Calculated properties

[r2SCAN] ordered Hf0.5Ti1.5NbN3 [P3m1, No. 156], at a pressure of 6 GPa: volume per atom = 10.1 Å³/atom
[PET-OMAD-S (machine-learned potential)] Co3NiSi8 [C2/m], -0.5% uniaxial strain along [010]: volume per atom = 12.5 Å³/atom
[PET-OMAD-S (machine-learned potential)] PtNi3Al4 [R3], -0.5% uniaxial strain along [0001]: volume per atom = 12.7 Å³/atom
[rigid-ion Morse (force field)] ScAlO3 perovskite: volume per atom = 9.5 Å³/atom [lab value: volume = 9.30 Å³/atom (283 K, diffraction)]
[LDA] NiCu5 [C2/m], -0.75% biaxial strain in the (001) plane: volume per atom = 10.8 Å³/atom
[PET-OMat-S (machine-learned potential)] Ca2TiCrO6 (calcium titanium chromium oxide) [P4/mmm, No. 123], at a pressure of 4 GPa: volume per atom = 11.2 Å³/atom
[MACE-MPA-0+D3(BJ) (machine-learned potential)] ordered LuGa0.5Al0.5O3 [P-6m2, No. 187]: volume per atom = 11.5 Å³/atom
[MACE-MPA-0 (machine-learned potential)] AuTe2I [Pmma, No. 51]: volume per atom = 34.1 Å³/atom [lab value: volume = 30.24 Å³/atom (diffraction)]